First-principles data

Crystal, Space group, Case, Functional, Total magnetic moment per atom [Bohr magnetons per atom], expt.
orthorhombic Fe3Pt2Ni3, Pmmm, +0.5% biaxial strain in the (010) plane, GGA-PBEsol, 1.39, -
Co7Ge2Si2, P3m1, -, optB88-vdW, 0.13, -
CsCl-type TiCo, -, -, GGA-PBE, 0.44, -
cubic CuNi7, Fm-3m, -, GGA-PBEsol, 0.48, -
tetragonal Mn3PtN, P-4m2, -3.6% biaxial strain in the (001) plane, DFT-LDA, 0.00, -
rhombohedral VAlO3, R-3, "-4.5% biaxial strain in the (0001) plane, other dimensions held", GGA-PBEsol, 0.20, -
tetragonal TaVO4, I41md, on the lattice of TaNbO4, GGA-PBEsol, 0.33, -
Mg7V, I4/mmm, -2.4% biaxial strain in the (110) plane, DFT-LDA, 0.00, -
hexagonal SbVSe4, P-6m2, +2% biaxial strain in the (0001) plane, PBE+D2, 0.15, -
orthorhombic Sc3CoGeSi, Pnma, -, GGA-PBE, 0.00, -
1T-manganese ditelluride, -, -, LDA (VWN), 0.92, -
gamma′-AlNi3, Pm-3m, -, r²SCAN+rVV10, 0.22, net moment 0.0563 μB/atom (at a low temperature)